{"formula": "Ag3PS4 (silver orthothiophosphate)", "sg": "I-42m, no. 121", "xc": "SevenNet-0 (machine-learned potential)", "bulk modulus B0 [GPa]": 49}
{"formula": "Pb2Sn2HgTe5", "sg": "Cm, no. 8", "xc": "PET-MAD-S 1.6 (machine-learned potential)", "remark": "without LO-TO splitting", "highest Γ-point phonon frequency [cm⁻¹]": 173}
{"formula": "Sc4As3S", "sg": "Cmmm, no. 65", "case": "-2% equibiaxial strain in (001)", "xc": "PET-MAD-S 1.6 (machine-learned potential)", "remark": "without LO-TO splitting", "highest Γ-point phonon frequency [cm⁻¹]": 281}
{"formula": "tetragonal SiS2", "sg": "I-42d", "case": "+1.6% biaxial strain in the (001) plane, other dimensions held", "xc": "GGA-PBEsol", "lowest Γ-point phonon frequency excluding acoustic modes (imaginary reported as negative) [cm⁻¹]": 110.8}
{"formula": "SnPtS2Te2", "sg": "P2/m", "xc": "rVV10", "remark": "doubtful: it relaxed to a cell whose proportions differ from the given one's by over 8%", "Debye temperature ΘD from the average sound velocity [K]": 192.3}
{"formula": "Ca3RhC4", "sg": "C2/m, no. 12", "xc": "r²SCAN", "remark": "without LO-TO splitting", "highest Γ-point phonon frequency [cm⁻¹]": 1708}
{"formula": "LiSc2BiO6", "sg": "R3, no. 146", "xc": "r²SCAN", "enthalpy of formation [eV per atom]": -2.55}
{"formula": "Sc2GaAlN4", "sg": "P4/mmm, no. 123", "case": "P = 3 GPa", "xc": "GGA-PBEsol", "volume [Å³ per atom]": 10.1}
{"formula": "ZrSnS2Se2", "sg": "Imm2", "xc": "GGA-PBEsol", "remark": "without LO-TO splitting", "highest Γ-point phonon frequency [cm⁻¹]": 321}
{"formula": "TeO2", "sg": "Pmc21", "experimental value": "TeO2 (P41212): volume = 14.66 Å³/atom (diffraction)", "xc": "r2SCAN+D3(BJ)", "volume [Å³ per atom]": 15.3}
{"formula": "K2PbHgCl6", "sg": "R3, no. 146", "xc": "GGA-PBEsol", "static dielectric constant ε0": 13.1}
{"formula": "Cd5S3SeTe", "sg": "R3m, no. 160", "xc": "MS-PBEl", "enthalpy of formation [eV per atom]": -0.54}